Compound & Space group & System & expt. & Theory & Result \\
\hline
W3TlO9 & P6mm & -1.2% biaxial strain in the (10-10) plane & - & DFT (PBEsol) & density of states within about 0.4 eV of the Fermi level 0.142 states/eV per atom \\
GeZr2O6 & C222 & - & - & r2SCAN meta-GGA & lowest optical phonon at the zone centre (negative if imaginary) -37.74 cm⁻¹ \\
beta-MnO$_{2}$ & - & - & ordered moment 2.34 μB (for Mn) & DFT-LDA & density of states within about 0.2 eV of the Fermi level 0.382 states/eV per atom; largest spin moment on one atom 2.230 μB \\
ZrMoCN & P3m1 & uniaxial strain ε = +1.5% along [0001] & - & r2SCAN meta-GGA & mean transverse strain -0.755 % \\